CsLiTe (Pnma) by PET-OMat-S (machine-learned potential) -> ΔE_f -1.07 eV per atom
TiNbAl (P63/mmc) by LDA -> ΔE_f -0.34 eV per atom
monoclinic SrSnO₃ (strontium stannate) (C2/m, #12), in the unit cell of CaSnO₃ by HISS -> calculated band-gap energy 5.04 eV; vs measured: unstrained SrSnO3 (Pnma): band gap 3.9 eV (powder, 295 K, UV-Vis-NIR reflectance)
orthorhombic Zn₃CdS₃Se (Pmm2, #25) by SevenNet-l3i5+D3(BJ) (machine-learned potential) -> ΔE_f -0.77 eV per atom